Computed values

compound  symmetry  system  theory  remark  result  observed
Cd5ZnS3Se3  P3m1, no. 156  (10-10)-plane biaxial strain: -2.25%, cell clamped out of plane  AM05  -  CBM effective mass 0.11 m_0  -
Hf4Fe4Cu2Rh2AlIn3  Fmm2, no. 42  (001) biaxial strain, ε = +0.5%  HSE06  -  theoretical band gap Eg 0.00 eV  -
RuNiSi  P4/nmm, no. 129  using the PtNiSi cell parameters  PBEsol  -  theoretical band gap Eg 0.00 eV  -
Sc3PS2  C2/c, no. 15  -  PBEsol  -  theoretical band gap Eg 0.00 eV  -
PtV2S6  C2/m, no. 12  [010] axis strained uniaxially by +1%  rVV10  -  density of states within about 0.2 eV of the Fermi energy 0.198 states/eV per atom; strain energy 0.854 meV/atom; uniaxial tensile stress (negative in compression) 1.456 GPa  -
MgZn5Te6  P3m1, no. 156  -  MACE-MPA-0 (machine-learned potential)  -  ΔHf -0.56 eV/atom  -
Al3Ga3S6TeSe2  Cm  +3% biaxial strain in the (001) plane, other dimensions held  r2SCAN  -  harmonic average of the effective mass of holes over crystal directions 0.855 m_0; strain energy 11.82 meV/atom; avg. in-plane stress (+ = tension) 2.602 GPa  -
Nb2Rh2InSb  I-42d, no. 122  -  HSE06  -  cell volume per atom 19.2 Å^3/atom  -
BeGa2Te4  I-4  +2% biaxial strain in the (001) plane  r2SCAN  -  CBM effective mass 0.47 m_0  -
Rb2CsNbO4  Ama2, no. 40  -  MACE-MPA-0 (machine-learned potential)  -  highest Gamma-point phonon wavenumber of the calculated cell 749.8 cm-1; total energy with respect to the I-42m-ordered phase 16.18 meV/atom  -
NbNi2  P63/mmc  -  CHGNet 0.3.0 (machine-learned potential)  -  cell volume per atom 13.0 Å^3/atom  -
In  I4/mmm  +2% uniaxial strain along [001]  r2SCAN  -  optical reflectance for 589 nm light 88.84 %; n(589 nm) 1.151; extinction coefficient at 589 nm 6.055; n(193 nm) 0.123; extinction coefficient at 193 nm 1.828  unstrained In (I4/mmm): refractive index 1.29 (at 600 nm, 298 K)
C14H24CoN2O15As4  C2/c, no. 15  using the C14H24CoN2O15P4 cell parameters  PBEsol+SOC  doubtful: the run may have ended in a false, metastable or unconverged electronic or spin state  total magnetic moment per atom 0.02 μ_B/atom  -
silver(III) oxide (Ag2O3)  Fdd2, no. 43  (100) biaxial strain, ε = -2%  r2SCAN  -  maximum distance from Ag to its first-shell neighbors 2.047 angstrom; strain perpendicular to the (100) plane 1.556 %  -
In3B2PAs4  Imm2  -  LDA  -  density of states within about 0.2 eV of the Fermi energy 0.049 states/eV per atom  -
RhZn2Ga  P2_1/m, no. 11  -  r2SCAN  -  density of states within about 0.2 eV of the Fermi energy 0.360 states/eV per atom  -
Pb4SeS3  Cmmm  -  HSE06  -  theoretical lowest direct bandgap 0.809 eV  -
C10H8N6  P2_1/c, no. 14  -  rVV10  -  cell volume per atom 9.7 Å^3/atom  volume 10.30 Å³/atom (288 K, diffraction)
Ni2SbAsO8  Imm2, no. 44  -  PBEsol  -  cell volume per atom 9.8 Å^3/atom  -
chalcopyrite copper gallium sulfide  I-42d, no. 122  (110) biaxial strain, ε = -3.6%  PBEsol  -  strain energy 26.29 meV/atom; avg. in-plane stress (+ = tension) -6.111 GPa  -
Sc2FeZn4Ge2  I4/mmm, no. 139  -  MACE-MPA-0 (machine-learned potential)  -  lowest ω_opt(Γ) (< 0 if imaginary) 70.57 cm-1  -
FeNi5  Cmmm, no. 65  [001] axis strained uniaxially by +3%  EAM (force field)  -  strain energy 3.606 meV/atom; uniaxial tensile stress (negative in compression) 3.643 GPa  -
Cd4OS3  Pmn2_1, no. 31  [100] axis strained uniaxially by +1.5%  LC-ωPBE  -  theoretical lowest direct bandgap 6.745 eV  -
Rb3K2CuAsP  R-3m, no. 166  ordered R-3m structure with 0% unlike-atom pairs  r2SCAN  -  total energy with respect to the R3m-ordered phase 0.852 meV/atom  -